Computed values

Within r2SCAN+U, CuMg5O6 [C2/m, no. 12] is found to have a largest atomic moment of 0.67 μB, a magnetisation of 0.00 T and a lead of parallel spins over the best other order of -90 meV per magnetic atom.
Within r²SCAN, MgCoGe [P4/nmm, no. 129] (remark: the magnetic order is undecided) is found to have a largest atomic moment of 0.36 μB, a magnetisation of 0.00 T, a size of the spin polarisation at Fermi level of 0.00 % and a lead of parallel spins over the best other order of -1 meV per magnetic atom.
Within r2SCAN+rVV10, Sr2HfNbO6 [P21/c, no. 14] is found to have a largest atomic moment of 0.31 μB, a magnetisation of 0.00 T, a size of the spin polarisation at Fermi level of 0.00 % and a lead of parallel spins over the best other order of -9 meV per magnetic atom.
Within HSE06, CrB2P4 [P63/mmc, no. 194] is found to have a largest atomic moment of 1.55 μB and a magnetisation of 0.00 T.
Within OFR2, L10 FeNi [P4/mmm, no. 123] is found to have a largest atomic moment of 2.71 μB, a magnetisation of 1.76 T, a size of the spin polarisation at Fermi level of 44 % and a lead of parallel spins over the best other order of 93 meV per magnetic atom. Experiment gives FeNi (alloy, Fm-3m) an ordered moment of 2.6 μB (for Fe, neutron diffuse scattering). Experiment gives FeNi (Fm-3m) a saturation magnetisation of 1.6 T (nominal composition, typical value).
Within r²SCAN, Pb5MnTi4O15 [P4, no. 75] (remark: the magnetic order is undecided) is found to have a largest atomic moment of 2.31 μB, a magnetisation of 0.11 T and a lead of parallel spins over the best other order of 0.0 meV per magnetic atom.
Mg7AlTi16O32 [P-43m, no. 215] was studied in r²SCAN, where its largest atomic moment equals 0.63 μB and its magnetisation equals 0.02 T.
Within r²SCAN, MnNiAl4 [I41/amd, no. 141] (remark: the magnetic order is undecided) is found to have a largest atomic moment of 1.61 μB, a magnetisation of 0.00 T, a size of the spin polarisation at Fermi level of 0.00 % and a lead of parallel spins over the best other order of -3 meV per magnetic atom.